First-principles data

Formula  Space group  Case  Theory  Remark  Result  measured
Ba3ScPb2O9  P-3m1  neutral Pb vacancy, 30-atom cell, from the pure elements  GGA-PBEsol  doubtful: the cell, or its vacuum, may be too small for this result  formation energy 8.77 eV  -
In2GeSTe2  I4mm  (110) surface, 5.9 Å film  HSE  doubtful  workfunction 4.04 eV  -
LaBiO₂Te  I4mm  -  HSE03  -  electron band mass 0.20 m0  -
RhGa4  P-421c  (001) surface, 13.0 Å film  GGA-PBEsol  -  workfunction 4.50 eV  -
MgV₅Ru₆  Immm  -  HSE  doubtful: it includes the strain energy of another functional's geometry  ΔHf -0.41 eV per atom  -
(110) B₂CS surface  I-42d  8.8 Å thin film  LDA  doubtful: it includes the strain energy of another functional's geometry  surface energy 1.99 J/m^2  -
(001) Tl₂RuCl₂Br₄ surface  C2/m  11.6 Å thin film  HSE  -  total magnetic moment per atom 0.22 μB/atom  -
(110) WSnS₃Te surface  Imm2  10.5 Å thin film  r²SCAN  -  surface energy 0.26 J/m^2  -
AlIn2Ga3As2Sb4  C222  -  r²SCAN+D3(BJ)-ATM+SOC  doubtful: it includes the strain energy of another functional's geometry  formation energy referenced to the C222 phases of In₃Ga₃As₂Sb₄ and Al₃Ga₃As₂Sb₄ 7.828 meV atom⁻¹  -
α-V2O5  Pmmn  -  r²SCAN  -  a-axis length 3.541 Å; lattice constant b 11.52 Å; c-axis lattice parameter 4.373 Å; mass density 3.386 g/cm^3; average nearest-neighbor distance 1.687 Å; minimum atomic pair distance r_min 1.573 Å  a = 11.512, b = 4.371, c = 3.564 Å (alpha, orthorhombic layered, Pmnm setting, X-ray diffraction, on the paper's own axes), density = 3.35 g/cm³ (orthorhombic, theoretical density)
V₂CGe  P6₃/mmc  -  GGA-PBEsol  -  volume 11.5 A^3/atom  -
ScNb₂B₄  Immm  -  GGA-PBEsol  -  DOS near EF (about ±0.2 eV) 0.238 states/eV per atom; GH 217.4 GPa; Young's modulus E in the Hill approximation 505.4 GPa; polycrystalline Poisson's ratio ν (Hill average) 0.162; vL (polycrystal) 9.349 km/s; transverse sound velocity vt of the polycrystalline aggregate 5.938 km/s  -
MgYbGa₄  P-6m2  -  HSEsol  doubtful  DOS near EF (about ±0.4 eV) 0.162 states/eV per atom  -
VTa₂NbC₄  R3m  -  AM05  -  DOS near EF (about ±0.4 eV) 0.404 states/eV per atom  -
Si₂C  I-4m2  Bi incorporated on the Si sublattice (Bi_{Si}) (next to 4 C), 1 out of 20  r²SCAN  -  a-axis length 3.362 Å; c-axis lattice parameter 14.51 Å; average distance from the dopant site to its 4 nearest neighbors 2.367 Å; relative change in volume per atom 4.843 %  -
Cu₂HgSiS₄  Pmn2₁  As incorporated on the Si sublattice (As_{Si}), 1 out of 4  r²SCAN  -  energy of substitution 2.72 eV  -
TaPt₂Se₅Te  Cm  Sb incorporated on the Te sublattice (Sb_{Te}), 1 out of 6  MACE-MPA-0 (machine-learned potential)  doubtful: it includes the strain energy of another functional's geometry  energy of substitution 1.00 eV  -
ZrTaCoSi2  I-4m2  (100) surface, 3.8 Å film  r²SCAN  -  computed E_gap 0.00 eV  -
Cs₄Mg₂SnSi  Amm2  -  vdW-DF  -  computed E_gap 0.23 eV  -
Sc₄PtAu₂Zn  R-3m  Ni incorporated on the Pt sublattice (Ni_{Pt}), 1 out of 4  GGA-PBEsol  -  energy of substitution 1.65 eV  -
Ni4AuGa3  P4/mmm  neutral Au vacancy, 32-atom cell, from the pure elements  r²SCAN  -  formation energy 1.20 eV  -
CdI2-type CaI₂  P-3m1  isolated sheet, 1-layer slab  GW (G0W0@PBEsol)  -  computed smallest valence-to-conduction band gap at the same k-point 7.395 eV  -
Bi₂O₂Se  I4/mmm  Cd incorporated on the Bi sublattice (Cd_{Bi}), 1 out of 10  r²SCAN  -  max. atomic spin moment ms 0.198 μ_B  -
InAl₂P₂Sb  Cm  -  r²SCAN  -  a-axis length 13.60 Å; lattice constant b 4.130 Å; c-axis lattice parameter 5.851 Å  -
(110) Bi₄S₃Se₃ surface  Pmc2₁  7.8 Å thin film  HSE  -  E_vac − E_CBM 4.04 eV  -
TiS  P6₃/mmc  Gd incorporated on the Ti sublattice (Gd_{Ti}), 1 out of 18  r²SCAN  -  DOS near EF (about ±0.4 eV) 0.592 states/eV per atom; spin polarization ratio near the Fermi energy 2.75 %; total spin moment ms of the cell 6.375 μ_B; max. atomic spin moment ms 6.826 μ_B  -
Rh₄Ni  R-3m  -  r²SCAN  -  wavenumber of the lowest-lying optical phonon at the Brillouin zone centre (negative if imaginary) 81.27 cm⁻¹  -
A15 V₃Co  -  Ru incorporated on the vanadium sublattice (Ru_{V}), 1 out of 24  r²SCAN+SOC  -  DOS near EF (about ±0.4 eV) 1.010 states/eV per atom  -
Ca4Ni  R-3m  Cu substituting for Ni, 1 in 7  HSE12s  -  DOS near EF (about ±0.4 eV) 0.636 states/eV per atom  -
(010) NbCoB₂ surface  Pnma  4.7 Å thin film  r²SCAN+rVV10  -  surface energy 3.67 J/m^2  -
Li₂Mg₂BiAs  P-4m2  -  PET-OMAD-S (machine-learned potential)  -  ΔHf -0.57 eV per atom  -
Sn₃Ge₂  R3m  -  PET-OMAD-S (machine-learned potential)  -  volume 29.8 A^3/atom  -